DFT results

Janus SnSSe, two-dimensional (2D) nanosheet, layer count 1 by PBE+D3 => calculated Eg 0.94 eV; vs observed: SnSSe (alloy, P-3m1): band gap = 1.59 eV (nanostructure, diffuse reflectance)
rhombohedral Al4C3 (R-3m) by GGA-PBEsol => calculated Eg 1.24 eV; vs observed: band gap = 2.3 eV (single crystal, optical absorption)